Compound; Symmetry; Case; Method; Formation energy [eV per atom]; experiment
rhombohedral Al₅Fe₇Y₆; R3̄m, No. 166; -; r2SCAN; -0.20; -
monoclinic FeCuBaSe₃; C2/m, No. 12; -; r2SCAN; -1.06; -
monoclinic PdIBr; Pc, No. 7; -; r²SCAN+rVV10; -0.31; -
Ca4LaMg4In; P4/m; -; r2SCAN; -0.20; -
rhombohedral Mn₃Na₃Ge₂Te₈; R3̄m, No. 166; -; r2SCAN; -0.58; -
hexagonal Co₃GdB₂; P6/mmm, No. 191; -; PBE; -0.47; -
AuCu3-type Ir₃U; -; -; r2SCAN; -0.67; -
TmScS3; R32; -; r2SCAN; -2.27; -
orthorhombic Ga₂Re₃B₂; Cmmm, No. 65; no spin; PBE; 0.09; -
rhombohedral Ac₂SeF₄; R3m, No. 160; -; r²SCANh; -4.08; -
monoclinic BaB₂O₄; C2/c, No. 15; -; r2SCAN; -2.88; -
Sr2CuF6; P21; -; r2SCAN; -3.42; -
triclinic SnTl₂Te₂; P1̄, No. 2; no spin; r²SCAN+rVV10; -0.30; -
monoclinic InZn₃K₂As₄; Cm, No. 8; -; r²SCAN+rVV10; -0.45; -
orthorhombic Na₂S·5H₂O; Cmcm, No. 63; -; r²SCAN+rVV10; -1.13; formation enthalpy = -452.7 kcal/mol for Na2S(H2O)5 (298 K)
hexagonal Rh₃NaB₂; P6/mmm, No. 191; -; r2SCAN; -0.40; -
LiFeSiO4; Pc; -; PBE; -2.10; -
monoclinic Si₅TeO₁₂; C2, No. 5; -; r2SCAN; -2.61; -
rhombohedral Be₉Co₆Eu₂Si₂; R3̄m, No. 166; -; PBE; -0.07; -
C14 Ru₂Gd; -; -; r2SCAN; -0.26; formation enthalpy = -65.1 kJ/mol (powder, direct synthesis calorimetry)
orthorhombic Mg₃PoSe₂; Imm2, No. 44; -; r²SCAN+rVV10; -1.19; -
DyIn3S6; I41/amd; no spin; r2SCAN; -1.14; -
Mn5Fe2S8; P-42m; -; r2SCAN; -0.90; -
rhombohedral Tm₃O₃ICl₂; R3̄, No. 148; -; PBE; -3.01; -
α-PbF2; Pnma; -; r2SCAN; -2.53; formation enthalpy = -677 kJ/mol (orthorhombic)
rhombohedral BaSiO₃; R3̄, No. 148; -; r2SCAN; -3.13; BaSiO3 (P212121): formation enthalpy = -1623.6 kJ/mol (298 K)
K2LaCuNbO7; I4mm; -; r2SCAN; -2.25; -
NiMn2S3; P63/mcm; -; r²SCAN+rVV10; -0.84; -
Nb5Rh; P63/mmc; -; PBE; -0.02; -
ScAl(BO3)2; R-3; -; r2SCAN; -3.12; -
monoclinic CoB₂O₃F₂; Cm, No. 8; -; r²SCAN+U; -2.52; -
KFe2S4; I4/m; -; r2SCAN; -0.72; -